{"formula": "C15 TaV2", "sg": "Fd-3m", "measured": "Poisson's ratio = 0.375 (300 K, resonant ultrasound spectroscopy), Debye temperature = 295 K (polycrystal, from elastic constants, resonant ultrasound spectroscopy)", "xc": "DFT-r2SCAN", "VRH Poisson's ratio": 0.438, "polycrystalline P-wave velocity [km s⁻¹]": 4.817, "transverse wave speed c_T in a polycrystalline solid [km s⁻¹]": 1.602, "Debye temperature (elastic) [K]": 220.5}
{"formula": "TiZrHfSe6", "case": "two-dimensional structure, +1.5% equibiaxial in-plane strain", "xc": "DFT-PBEsol", "E_vac − E_VBM [eV]": 5.44}
{"formula": "gamma-InSe", "case": "under 4.5 GPa pressure", "measured": "InSe (gamma (layered), R3m) at ambient pressure: highest zone-centre phonon = 227 cm⁻¹ (Raman)", "xc": "PET-OMAD-S+D3(BJ) (machine-learned potential)", "remark": "without LO-TO splitting", "highest phonon wavenumber at q = 0 (without LO–TO splitting) [cm^-1]": 248}
{"formula": "TiZrCa2O6", "sg": "P4mm", "xc": "DFT-PBEsol", "computed direct band gap [eV]": 3.085}
{"formula": "NbCrO4", "sg": "Cmmm", "measured": "NbCrO4 (alloy, P42/mnm): band gap = 2.39 eV (UV-vis diffuse reflectance)", "xc": "revPBE", "computed energy gap [eV]": 0.00}
{"formula": "Ga4As3Sb", "sg": "Cm", "case": "+1% biaxial strain in the (001) plane", "xc": "DFT-PBEsol", "largest As–ligand distance in the first coordination shell [angstrom]": 2.498, "strain along the (001) plane normal [%]": -0.773}
{"formula": "GaIn4As3Sb2", "sg": "Cm", "xc": "PET-OMAD-S+D3(BJ) (machine-learned potential)", "bulk modulus K [GPa]": 54}
{"formula": "CuBiF4", "sg": "Cmmm", "xc": "DFT-PBEsol", "formation energy from the elements [eV per atom]": -1.75}
{"formula": "K2PbSnCl6", "sg": "P4/mmm", "xc": "r2SCAN+rVV10", "computed energy gap [eV]": 1.35}
{"formula": "Ag4CuNiSn2", "sg": "Pm", "case": "-2.4% biaxial strain in the (001) plane", "xc": "DFT-PBE", "density of electronic states g(E) within roughly 0.2 eV on either side of the Fermi level [states/eV per atom]": 0.388, "E_strained − E_unstrained [meV atom⁻¹]": 5.052, "direction-averaged in-plane stress σ_ip (positive for tension) [GPa]": -1.671}
{"formula": "NiPS3", "sg": "C2/m", "measured": "a = 5.816, b = 10.074, c = 6.621 Å (monoclinic layered, single crystal, 293 K, single-crystal XRD, on the paper's own axes)", "xc": "PBE+D3(BJ)", "a-axis length [angstrom]": 5.748, "unit-cell parameter b [angstrom]": 9.961, "lattice constant c [angstrom]": 6.446, "volumetric mass density [g/cm^3]": 3.499, "mean nearest-neighbour (NN) spacing [angstrom]": 2.112, "interaxial angle β in the conventional cell [°]": 107.1}
{"formula": "SbAsNb2O8", "sg": "P1", "xc": "DFT-PBEsol", "CBM effective mass [m0]": 1.40}
{"formula": "ZrTe2", "sg": "P-3m1", "case": "(0001) biaxial strain, ε = +2%", "xc": "DFT (LDA)", "minimum optical phonon frequency ω_min at the Γ point (imaginary modes negative) [cm^-1]": 103.8}
{"formula": "Au4SnSb", "sg": "R3", "case": "at 6 GPa", "xc": "DFT-r2SCAN", "a-axis length [angstrom]": 5.477, "lattice constant c [angstrom]": 13.66, "volumetric mass density [g/cm^3]": 14.44, "mean nearest-neighbour (NN) spacing [angstrom]": 2.822, "shortest Sb–neighbor distance in the first coordination shell [angstrom]": 2.834, "largest Sb–ligand distance in the first coordination shell [angstrom]": 3.600}
{"formula": "NaBiTiSnO6", "sg": "R3", "case": "-3% uniaxial strain along [11-20], other dimensions held", "xc": "PET-OMat-S (machine-learned potential)", "E_strained − E_unstrained [meV atom⁻¹]": 9.114, "uniaxial stress σ (positive in tension) [GPa]": -7.780}
{"formula": "InNiCoZr2", "sg": "Cmmm", "case": "(001) biaxial strain, ε = -0.75%", "xc": "DFT-PBEsol", "computed energy gap [eV]": 0.00}